[HSE06] Sc2Al [I4/mmm]: calculated energy gap = 0.00 eV
[PET-OMAD-S (machine-learned potential)] A15 Mo: isotropic aggregate VP = 6.069 km/s, S-wave velocity of the polycrystalline material = 2.950 km/s, Debye temperature ΘD from the average sound velocity = 395.4 K; vs expt.: Mo (Im-3m): longitudinal speed of sound 6.29 km/s (293 K), transverse speed of sound 3350 m/s (298 K), Debye temperature 450 K (calorimetric, low-temperature limit)
[PBEsol] PtS [P42/mmc], under biaxial strain of -4.5% in the (100) plane (remark: without LO-TO splitting): maximum zone-center phonon frequency (no LO-TO splitting) = 534 1/cm
[PBEsol] Sc3RuPt2 [P4/mmm]: bulk resistivity at room temperature = 8.3 micro-ohm cm
[HSE06] CoFePt2 [I-4m2] (remark: not the ground state): DOS within ~0.2 eV of EF = 0.295 states/eV per atom, spin polarization near the Fermi level = -43.97 %, highest spin moment of any atom = 3.601 μB
[PBEsol] CsLuScF7 [Amm2]: E_f = -3.80 eV atom⁻¹
[r2SCAN+D4] rock-salt SrO, [111] axis strained uniaxially by -1.6%: E_strained − E_unstrained = 1.873 meV atom⁻¹, uniaxial stress (tension positive) = -2.164 GPa
[sX-LDA] RbBaAs [P63/mmc], in the KBaAs lattice: calculated Eg (direct) = 1.000 eV
[SevenNet-0 (machine-learned potential)] Y4CuAg3Sn2 [Cm] (remark: doubtful: the cell and its end members may not have kept one structure): enthalpy of mixing ΔH_mix from the Cmmm end members Y2Cu2Sn and Y2Ag2Sn = 10.89 meV atom⁻¹
[r2SCAN+D3(BJ)] Y3BiO2S4 [Cm]: average ε∞ = 7.125, mean long-wavelength refractive index = 2.669
[HSE06] InGa4AlP6 [P3m1]: c13 = 41.04 GPa, c33 = 175.1 GPa, c44 = 44.92 GPa, VRH Poisson's ratio = 0.247, empirically estimated Vickers hardness = 7.704 GPa, isotropic aggregate VP = 6.207 km/s
[r²SCAN] MgHfZn [I4mm]: phonon-limited basal-plane resistivity at room temperature = 16.72 micro-ohm cm, phonon-limited resistivity along the c axis at room temperature = 55.69 micro-ohm cm, electron-phonon coupling constant λ = 0.353, 300 K electron mean free path = 6.534 nm
[r²SCAN] L12 FePd3, under 2.5 GPa pressure: net magnetic moment μ = 1.10 μ_B/atom; vs expt.: FePd3 (Cu3Au type (L1_2), Pm-3m) at ambient pressure: saturation moment per atom 0.975 μB
[r²SCAN] wurtzite InAs [P63mc], +0.8% uniaxial strain along [0001]: frequency of the lowest Γ-point optical mode (negative values denote imaginary frequencies) = 42.85 1/cm
[r2SCAN-L] Ru5Al2 [R-3m]: DOS within ~0.2 eV of EF = 0.812 states/eV per atom, spin polarization near the Fermi level = -4.34 %, highest spin moment of any atom = 1.313 μB
[r²SCAN] ScYO3 [P21/m]: frequency of the lowest Γ-point optical mode (negative values denote imaginary frequencies) = -47.73 1/cm, average ε∞ = 3.943, mean long-wavelength refractive index = 1.986
[PBEsol] NiCu2 [I4/mmm], [110] axis strained uniaxially by -0.8%: DOS within ~0.2 eV of EF = 0.663 states/eV per atom, Fermi-surface average of vF = 4.481 10⁵ m/s, E_strained − E_unstrained = 0.186 meV atom⁻¹, uniaxial stress (tension positive) = -0.756 GPa
[PBEsol] GaB2P2Sb [P3m1]: average volume per atom = 16.4 A^3/atom
[GFN1-xTB (tight binding)] ordered AlP0.5As0.5 [P3m1]: frequency of the lowest Γ-point optical mode (negative values denote imaginary frequencies) = 39.90 1/cm
[r²SCAN] AlSb [F-43m], +1.5% shear, axes [110] and [001]: frequency of the lowest Γ-point optical mode (negative values denote imaginary frequencies) = 312.3 1/cm
[HSEsol] SrO2 [Cmcm]: calculated energy gap = 4.33 eV
[HSE06] MgYPt2 [Fm-3m]: average volume per atom = 18.8 A^3/atom
[GW (G0W0 from r2SCAN)] RbScO2 [P63/mmc]: calculated energy gap = 5.57 eV
[PBEsol] FrScS2 [P63/mmc]: electron band mass = 0.49 m_e
[r²SCAN] CaAuF5 [P-1], under biaxial strain of +1% in the (001) plane (remark: doubtful: two programs disagree under PBEsol): b = 5.135 Å
[PET-OMat-S (machine-learned potential)] CoNi7 [Fm-3m]: isotropic aggregate VP = 5.962 km/s, S-wave velocity of the polycrystalline material = 3.244 km/s, Debye temperature ΘD from the average sound velocity = 487.8 K
[HSE12] Hf2Nb2N3 [Imm2], in the Hf2W2N3 lattice: DOS within ~0.2 eV of EF = 0.278 states/eV per atom
[HSE06] alpha-quartz GeO2 [P3121], -3% biaxial strain in the (0001) plane: average volume per atom = 13.4 A^3/atom; vs expt.: unstrained GeO2 (P3121): volume 13.54 Å³/atom (298 K, diffraction)
[mBEEF] Cd2Zn2S3Te [P3m1], on the lattice of Mg2Zn2S3Te: calculated Eg (direct) = 0.316 eV
[HSE06] Mg2ScPd3 [P4/mmm]: DOS within ~0.2 eV of EF = 0.344 states/eV per atom
[r2SCANh] AgInSeTe [I212121]: calculated energy gap = 0.96 eV
[PBEsol] CoSr2I6 [C2/m] (remark: doubtful: it includes the strain energy of another functional's geometry): E_f = -1.27 eV atom⁻¹